Formula & Space group & System & Method & Remark & Formation enthalpy [eV per atom] & experimental value \\
\hline
ZrCo$_6$P$_4$ & P$\bar{6}$m2, no. 187 & - & r²SCAN & - & -0.69 & - \\
NaTaF$_6$ & P4$_2$/mcm, no. 132 & - & PET-MAD-S 1.6 (machine-learned potential) & - & -3.48 & - \\
CaNiAl$_4$Ge$_2$ & R$\bar{3}$m, no. 166 & - & PET-OMat-S (machine-learned potential) & - & -0.41 & - \\
Zn2InSb2 & I4/mmm & - & LDA & doubtful: it includes the strain energy of another functional's geometry & 0.09 & - \\
ordered PbS$_{0.5}$Se$_{0.5}$ & - & isolated sheet & PBEsol & - & -0.43 & - \\
HfTi3S8 & R-3m & - & r2SCAN+D3(BJ) & - & -1.63 & - \\
ordered PbMg$_{0.5}$Zn$_{0.5}$S$_2$ & Pmmm, no. 47 & - & PBEsol & - & -0.59 & - \\
MgZnCu$_2$N & P4/mmm, no. 123 & - & PBEsol & - & 0.27 & - \\
BiCrO$_3$ & R3c, no. 161 & - & vdW-DF-C09 & not the ground state; doubtful: it includes the strain energy of another functional's geometry & -1.74 & - \\
Hf$_3$Sn & Pm$\bar{3}$n, no. 223 & - & SG4 & - & -0.31 & - \\
CoNiAgCu & Pmm2, no. 25 & - & MACE-MPA-0 (machine-learned potential) & - & 0.27 & - \\
Pb$_3$Sn$_2$HgSe$_6$ & C2/m, no. 12 & - & PET-MAD-S 1.6 (machine-learned potential) & - & -0.50 & - \\
Zr$_3$In & P6$_3$/mmc, no. 194 & - & r²SCAN & - & -0.28 & - \\
C$_{10}$H$_{10}$Cl$_6$IN$_2$P & C2/m, no. 12 & - & PET-MAD-S 1.6+D3(BJ) (machine-learned potential) & - & -0.23 & - \\
Hf$_4$CrC$_2$N$_3$ & I4mm, no. 107 & - & r²SCAN & not the ground state & -1.35 & - \\
Tl2RhCl2Br4 & C2/m, No. 12 & - & r²SCAN & - & -0.87 & - \\
Fe4IrRhSi2 & P-4m2 & - & LDA & - & -0.38 & - \\
VFe$_2$Ni$_5$ & I4/mmm, no. 139 & - & PET-OMat-S (machine-learned potential) & - & -0.08 & - \\
Ge$_7$S$_5$Se$_2$ & C2/m, no. 12 & - & r²SCAN & doubtful: it includes the strain energy of another functional's geometry & -0.15 & - \\
Cu$_2$CdGeS$_3$Se & Cm, no. 8 & - & r²SCAN & - & -0.51 & - \\
CoAuCu$_4$Sn$_6$ & P$\bar{3}$m1, no. 164 & - & PBEsol & - & -0.10 & - \\
Ba$_4$SbTe$_2$I & P2, no. 3 & - & PET-OMat-S (machine-learned potential) & - & -1.62 & - \\
W$_2$RuNi$_2$Si$_4$ & P3m1, no. 156 & - & PBEsol & - & -0.13 & - \\
ordered Rb$_{0.5}$Na$_{0.5}$CuH$_2$ & F$\bar{4}$3m, no. 216 & - & HSE06 & - & -0.06 & - \\
ZnSnH$_6$ & R$\bar{3}$, no. 148 & - & HSE06 & doubtful: it includes the strain energy of another functional's geometry & 0.36 & - \\
Fe$_2$Co$_5$Zn & I4/mmm, no. 139 & - & optPBE-vdW & doubtful: it includes the strain energy of another functional's geometry & 0.01 & - \\
ordered CuGeS$_{0.5}$Se$_{1.5}$ & Cmmm, no. 65 & - & PBEsol & - & -0.14 & - \\
CaIn$_2$PbCl$_6$ & R3, no. 146 & - & HSE06 & - & -1.46 & - \\
YSn$_2$ & P6/mmm, no. 191 & - & r²SCAN & - & -0.37 & YSn2 (Cmcm): formation enthalpy = -194.5 kJ/mol (direct isoperibol calorimetry) \\
Sc$_4$SbS$_3$ & Pmm2, no. 25 & - & r2SCAN-L & doubtful: it includes the strain energy of another functional's geometry & -1.68 & - \\
CoAg$_2$CuIn$_2$ & P3m1, no. 156 & - & MS-PBEl & doubtful: it includes the strain energy of another functional's geometry & 0.07 & - \\
Na$_4$C$_4$P$_3$N & Pmm2, no. 25 & - & LDA & doubtful: it includes the strain energy of another functional's geometry & 0.56 & - \\